Compound, Symmetry, Case, experimental value, Method, Remark, Result
Y₂ZrRh₃(101̄0) slab, "P3̄m1, no. 164", 16.3 Å thick film, -, DFT-r2SCAN, -, vacuum work function 2.9 eV
Ag₃Cu₃P₂S₈, "P1, no. 1", "zinc substituting for copper (Zn_Cu) (site 2 of 3), 1/6 substitution", "undoped Ag1.5Cu1.5PS4 (alloy, Pmn21): band gap 2.37 eV (diffuse reflectance)", DFT-HSE06, doubtful, calculated widest DOS gap near the Fermi level E_F 0.927 eV
Zn7S4Te3, R3m, "neutral Cu interstitial, 42-atom cell", -, DFT-HSE06, doubtful, calculated widest DOS gap near the Fermi level E_F 1.240 eV; total magnetization of the cell 0.500 μB; largest local magnetic moment (spin contribution) 0.060 μB
YbCuAs2, P4/nmm, "(100) surface, 7.8 Å film", -, DFT-r2SCAN, doubtful, average DOS within approximately ±0.2 eV of the Fermi level 1.699 states/eV per atom
Ga₄AlAs₂Sb₃, "Cm, no. 8", "neutral aluminum antisite on the gallium site (Al_Ga) (next to 4 Sb), vs. pure elements, 30 atoms/cell", -, DFT-PBEsol, -, formation enthalpy 0.0 eV
ZrTi₄VN₆, "P1, no. 1", "neutral vanadium antisite on the titanium site (site 4 of 4), vs. pure elements, 36 atoms/cell", -, r2SCAN+D3(BJ)-ATM, doubtful: it includes the strain energy of another functional's geometry, formation enthalpy 1.5 eV
2H-ScCuO2, P63/mmc, "Se substituting for O, 1 in 16", undoped ScCuO2 (phase not stated): optical gap 3.3 eV, DFT-HSE06, -, calculated widest DOS gap near the Fermi level E_F 3.182 eV; calculated highest occupied to lowest unoccupied eigenvalue gap 3.182 eV
ZrRhCuSi₂(100) slab, "I4̄m2, no. 119", 5.6 Å thick film, -, HISS, -, calculated energy gap 0.0 eV
LaRh₃, "C2/m, no. 12", "platinum substituting for rhodium (Pt_Rh) (site 3 of 3), 1/27 substitution", -, DFT-HSE06, -, substitution energy E_sub -0.8 eV
Zr₂ZnAl, "I4/mmm, no. 139", "gallium substituting for aluminum (Ga_Al), 1/8 substitution", -, DFT-PBEsol, -, average DOS within approximately ±0.4 eV of the Fermi level 0.729 states/eV per atom
TaV₅C₄(100) slab, "C2/m, no. 12", 6.1 Å thick film, -, DFT-PBEsol, -, E_surf 2.6 J/m2
BaPdGa, -, "(110) film, about 10 Å thick (on the ordered crystal's own axes), with La for the outermost Ba", -, DFT-HSE06, -, calculated energy gap 0.0 eV